First-principles data

DFT (r2SCAN) run on Ag1 F3 K1 (P2_1/c) finished: average volume per atom = 15.9 Å^3/atom; vs experiment: Ag1 F3 K1 (Cmmm): volume 16.10 Å³/atom (diffraction)
r²SCAN+rVV10 run on SrAlSiH (P3m1) finished: average volume per atom = 18.9 Å^3/atom
r²SCAN+rVV10 run on Sn4GeTe4Se (R3m) finished: average volume per atom = 30.0 Å^3/atom
DFT (r2SCAN) run on PtGa (P63/mmc) finished: average volume per atom = 16.9 Å^3/atom
DFT (r2SCAN) run on K2Ba4Si2O9 (I4/m) finished: average volume per atom = 17.6 Å^3/atom
r²SCAN+U run on F6 Re1 V1 (R-3) finished: average volume per atom = 13.7 Å^3/atom
r²SCAN+rVV10 run on Br6 Pt1 Se2 (P-1) finished: average volume per atom = 29.2 Å^3/atom
DFT (r2SCAN) run on Fe3 Ni9 P7 V2 (P-6) finished: average volume per atom = 11.3 Å^3/atom
r²SCAN+U run on Ni7O8 (Pmmm) finished: average volume per atom = 9.5 Å^3/atom
DFT (r2SCAN) run on hexagonal beta-CuSCN finished: average volume per atom = 17.0 Å^3/atom; vs experiment: CuSCN (Pbca): volume 16.53 Å³/atom (diffraction)
DFT (r2SCAN) run on LaScIr4 (F-43m) finished: average volume per atom = 17.9 Å^3/atom
DFT (r2SCAN) run on Co2 Cs1 O8 P2 (I222) finished: average volume per atom = 19.7 Å^3/atom
DFT (r2SCAN) run on Bi1 Gd5 Pd2 (I4/mcm) finished: average volume per atom = 27.1 Å^3/atom
r²SCAN+rVV10 run on Be5 C3 K2 N8 (P1) finished: average volume per atom = 13.6 Å^3/atom
DFT (r2SCAN) run on rock-salt CsH (Fm-3m) finished: average volume per atom = 32.5 Å^3/atom; vs experiment: volume 32.40 Å³/atom (diffraction)
DFT (PBE) run on Ga1 Re1 Sc1 (P4/nmm) finished: average volume per atom = 17.6 Å^3/atom
DFT (r2SCAN) run on CmPt (Cmcm) finished: average volume per atom = 23.1 Å^3/atom
DFT (PBE) run on F3 Pt1 (R-3) finished: average volume per atom = 14.6 Å^3/atom
DFT (r2SCAN) run on As3 P1 Sc5 (Cmcm) finished: average volume per atom = 20.9 Å^3/atom
r²SCAN+D4 run on S3O4Cl6 (C2) finished: average volume per atom = 22.0 Å^3/atom
r²SCAN+rVV10 run on Au1 Na3 O1 (Pm-3m) finished: average volume per atom = 18.4 Å^3/atom
DFT (r2SCAN) run on T′-La2PdO4 (I4/mmm) finished: average volume per atom = 14.8 Å^3/atom; vs experiment: volume 14.82 Å³/atom (diffraction)
DFT (r2SCAN) run on Li3Mn3BiAs2 (P-62m) finished: average volume per atom = 19.2 Å^3/atom
DFT (r2SCAN) run on Ga1 Pd2 Sb1 (Pmn2_1) finished: average volume per atom = 17.9 Å^3/atom